Calculated properties

Task: estimate the PBEsol0 result for orthorhombic Sn₅Si₇ [Pmm2, No. 25].
Answer: calculated largest eigenvalue gap in the neighborhood of the Fermi level 0.906 eV and calculated electronic gap between occupied and empty levels 0.906 eV

Q: What does r²SCAN+rVV10 give for orthorhombic iron tetraphosphide [C222₁, No. 20]?
A: The cell volume per atom is 14.0 Å^3/atom.
In the lab, it shows a volume of 14.13 Å³/atom (diffraction).

Task: estimate the PBEsol result for neutral gallium on the zinc site (site 3 of 4) in triclinic Zn₇Ga₃ [P-1, No. 2] (30-atom cell, Zn-rich).
Answer: ΔEf 0.01 eV

Q: What does PET-MAD-S 1.6 (machine-learned potential) give for a neutral vacancy on the sulfur sublattice (next to 1 Cd and 3 Zn) in monoclinic ordered Cd₀.₄Zn₀.₆S₀.₆Se₀.₄ [Cm, No. 8] (30-atom cell, from the pure elements)?
A: The ΔEf is 3.56 eV.

Task: estimate the LDA result for oP10-iron tetraboride (010) (5.3 Å film).
Answer: electronic DOS in a window of about ±0.2 eV centered on the Fermi energy 0.426 states/eV per atom, spin polarization near EF -33.43 % and maximum spin magnetic moment on a single atom 0.614 μ_B

Task: estimate the HSE06 result for a chlorine-for-sulfur substitution (site 2 of 4) in triclinic MnSb₂S₄ [P-1, No. 2] (1 in 16) (remark: not the ground state; doubtful: the moment doesn't fit the electron count, so bands are partly filled on this k-mesh).
Answer: calculated largest eigenvalue gap in the neighborhood of the Fermi level 1.420 eV, calculated electronic gap between occupied and empty levels 0.000 eV, total spin magnetic moment of the cell 20 μ_B and maximum spin magnetic moment on a single atom 4.495 μ_B
Experiment gives undoped MnSb2S4 (phase not stated) a band gap of 1.0 eV (600 to 750 K, thermal gap, electrical conductivity).

Task: estimate the HISS result for a neutral vacancy on the oxygen sublattice in tetragonal CaY₂AlO [P4/mmm, No. 123] (30-atom cell).
Answer: electronic DOS in a window of about ±0.4 eV centered on the Fermi energy 0.460 states/eV per atom

Q: What does HSE06 give for a chlorine-for-selenium substitution (site 2 of 2) in tetragonal ordered PbS₀.₃₇₅Se₀.₅Te₀.₁₂₅ [P4/mmm, No. 123] (1 in 8)?
A: The calculated largest eigenvalue gap in the neighborhood of the Fermi level is 0.282 eV and the calculated electronic gap between occupied and empty levels is 0.000 eV.

Q: What does PET-OMat-S (machine-learned potential) give for a sheet of HfTiSe2Te2 [Cm] (1 layer) (remark: doubtful: it includes the strain energy of another functional's geometry)?
A: The ΔEf is -0.99 eV per atom.

Task: estimate the r2SCAN result for monoclinic RbO₂F₂ (100) [C2/m, No. 12] (13.3 Å film).
Answer: calculated band gap 0.00 eV

Q: What does PBEsol give for a neutral vacancy on the cerium sublattice in hexagonal CeRh₃B₂ [P6/mmm, No. 191] (36-atom cell, from the pure elements)?
A: The ΔEf is 3.30 eV.

Task: estimate the PET-OMat-S (machine-learned potential) result for a neutral As vacancy (site 1 of 2) in Y4As3Te [P63/mmc] (48-atom cell, from the pure elements).
Answer: ΔEf 3.53 eV

Task: estimate the HSE06 result for tetragonal YSc₄ (110) [I4/m, No. 87] (20.7 Å film) (remark: doubtful: it includes the strain energy of another functional's geometry).
Answer: specific surface energy 1.27 J m-2

Task: estimate the HSE06 result for a neutral vacancy on the sulfur sublattice (site 2 of 3) in a sheet of Hf₂PtS₃Se₃ (27-atom cell).
Answer: thickness excluding van der Waals radii 3.371 Å, average outward breathing displacement of the defect's nearest neighbours 0.137 Å and largest displacement of a host atom 0.254 Å

Q: What does r2SCAN give for La4RuCu2Au [Pmm2]?
A: The K0 is 60 GPa.

Task: estimate the r2SCAN result for RhIn2 [P4/mmm].
Answer: unit cell dimension a 4.598 Å and unit cell dimension c 3.000 Å

Task: estimate the r2SCAN result for a gallium-for-zinc substitution in orthorhombic Zn₂AlNO₂ [Cmc2₁, No. 36] (1 in 12).
Answer: unit cell dimension a 9.487 Å, b lattice parameter 5.543 Å, unit cell dimension c 5.189 Å, ⟨d⟩ from the doped site to its 4 NNs 1.916 Å and volume change per atom 0.856 %

Q: What does PET-OMAD-S (machine-learned potential) give for tetragonal Ta₄Ru₃Al (110) [P4/mmm, No. 123] (4.2 Å film)?
A: The specific surface energy is 2.25 J m-2.

Task: estimate the MACE-MPA-0 (machine-learned potential) result for LaAlOSe2 [C2/m].
Answer: cell volume per atom 19.3 Å^3/atom

Q: What does LDA give for hexagonal CoIn₆Bi₂ (10-10) [P-62m, No. 189] (6.9 Å film) (remark: doubtful: it includes the strain energy of another functional's geometry)?
A: The specific surface energy is 0.48 J m-2.

Q: What does HSE06 give for orthorhombic Sr₂CdO₃ [Immm, No. 71]?
A: The calculated band gap is 1.82 eV.

Q: What does PBEsol give for a neutral Cu-on-Ni antisite in Ni2Cu7 [P-62m] (27-atom cell)?
A: The electronic DOS in a window of about ±0.4 eV centered on the Fermi energy is 0.581 states/eV per atom.

Q: What does HSE06 give for trigonal Y₃Sb₂Te (11-20) [P-3m1, No. 164] (8.6 Å film)?
A: The electronic DOS in a window of about ±0.2 eV centered on the Fermi energy is 0.426 states/eV per atom.

Q: What does HISS give for a manganese-for-iridium substitution in hexagonal Mg₄IrPtSn₂ [P-6m2, No. 187] (1 in 4) (remark: doubtful)?
A: The total spin magnetic moment of the cell is 3.813 μ_B.